* monoclinic AlGaO3 in C2/m, (001) biaxial strain, ε = -3%: GGA-PBEsol computed smallest direct gap 3.946 eV; vs experiment: AlGaO3 (alloy, R-3c): band gap = 6.45 eV (film, XPS energy-loss onset)
* CdMgS2 in R3m, +2% (0001) biaxial strain, out-of-plane dimension fixed: RPBE (remark: without LO-TO splitting) top optical phonon 301 cm-1
* CuBi2LaSe5 in P3m1: PET-OMAD-S (machine-learned potential) (remark: doubtful: it includes the strain energy of another functional's geometry) energy of formation -0.7 eV/atom
* Ga2PSb in P-4m2: SevenNet-0 (machine-learned potential) shear modulus (Hill average) 19.56 GPa, Young's modulus (Hill average) 52.32 GPa, elastic constant C11 80.50 GPa, elastic constant C12 33.87 GPa, elastic constant C13 43.30 GPa, elastic constant C33 82.43 GPa
* lonsdaleite (C) in P63/mmc, external pressure of 2 GPa: LDA volume 6 Å³/atom; vs experiment: C (P63/mmc) at ambient pressure: volume = 5.56 Å³/atom (diffraction)
* hydrophilite (CaCl2): WC computed smallest direct gap 5.369 eV; vs experiment: band gap = 10.5 eV (single crystal, XPS and quantum yield)
* Ga6As2PSb3 in P31m: PBE+D3 (remark: doubtful: it includes the strain energy of another functional's geometry) energy of formation -0.2 eV/atom
* SnGe2SiO8 in C2/m, +0.5% uniaxial strain along [001]: GGA-PBEsol hole mass (harmonic mean over directions) 1.353 m_e, energy relative to the unstrained cell 0.121 meV/atom, uniaxial stress, positive in tension 1.022 GPa
* Ba2TaRuO6 in P4/mmm: GGA-PBEsol lattice constant a 4.043 Å, lattice constant c 8.022 Å, density 8.264 g/cm³, mean distance to the nearest neighbour 2.146 Å
* Al3Cu in C2/m, uniaxial strain ∥ [100]: +2.4%, transverse dimensions constant: GGA-PBEsol mean distance to the nearest neighbour 2.676 Å, shortest distance from Cu to its first shell of neighbours 2.659 Å, longest distance from Cu to its first shell of neighbours 2.868 Å
* CuNi in C2/m, uniaxial strain ∥ [010]: +1.2%: EAM (force field) energy relative to the unstrained cell 0.957 meV/atom, uniaxial stress, positive in tension 2.164 GPa
* Sn3Ag in Cmmm: GGA-PBEsol energy of formation 0.1 eV/atom
* Sc3AlO6 in Cm: MACE-MPA-0 (machine-learned potential) volume 12 Å³/atom
* In3AuSn in Cm, +2.4% biaxial strain in the (001) plane, other dimensions held: GGA-PBEsol (remark: doubtful) energy relative to the unstrained cell 11.13 meV/atom
* Ru5Ta3B2 in P4/mbm, uniaxial strain ∥ [110]: -1.2%: r²SCAN density of states within about 0.4 eV of the Fermi level 0.211 states/eV per atom
* NbSSe, isolated sheet, strained +2% along both in-plane axes: GFN1-xTB (tight binding) lowest optical phonon at the zone centre (negative if imaginary) 133.1 cm⁻¹
* L12 Ni3Fe in Pm-3m: LDA volume 10 Å³/atom; vs experiment: volume = 11.14 Å³/atom (diffraction)
* SiWO4 in Cmmm: RPBE lowest optical phonon at the zone centre (negative if imaginary) 153.4 cm⁻¹
* AlGaIn2N4 in Pm: GGA-PBE lattice constant a 5.529 Å, lattice constant b 3.367 Å, lattice constant c 5.833 Å, density 5.847 g/cm³, mean distance to the nearest neighbour 1.982 Å, β of the conventional cell 90.04 °
* ZnMg3S4 in C2/m, +2.4% (010) biaxial strain, out-of-plane dimension fixed: WC computed band gap 1.5 eV
* InSc4N5 in C2/m: GGA-PBEsol energy of formation -1.6 eV/atom
* AlGaB2N4 in P3m1, (0001) biaxial strain, ε = -3%: GGA-PBEsol lattice constant a 2.770 Å, lattice constant c 19.11 Å, density 4.560 g/cm³, mean distance to the nearest neighbour 1.661 Å, shortest distance from Al to its first shell of neighbours 1.778 Å, longest distance from Al to its first shell of neighbours 1.890 Å
* AlScO3 in R-3c: GGA-PBEsol hole mass (harmonic mean over directions) 0.910 m_e
* YFe10Ge2 in Immm: GGA-PBE net moment 1.6 μB/atom
* WNbCAs in Pmma: GGA-PBE (remark: doubtful: it includes the strain energy of another functional's geometry) energy of formation 0.0 eV/atom
* Pb2BiTaO6 in R-3: LDA computed band gap 1.9 eV
* SnZnS2 in R3m, -2.4% biaxial strain in the (0001) plane: rev-vdW-DF2 energy relative to the unstrained cell 10.41 meV/atom
* CdMgZn2Se2Te2 in Cmm2: HSE06@PBE computed smallest direct gap 1.722 eV
* NbOCl3 in P42/mnm, external pressure of 4.5 GPa: r2SCAN+D3(BJ) hole mass (harmonic mean over directions) 1.219 m_e
* SnCuAg2 in P3m1: WC (remark: doubtful) mean Fermi velocity 9.214 10⁵ m/s
* Sr2SnTiO6 in Pmm2: GGA-PBE energy of formation -2.6 eV/atom
* CrNbN2 in P4/mmm, uniaxial strain ∥ [100]: +1.5%: PET-OMat-S (machine-learned potential) volume 10 Å³/atom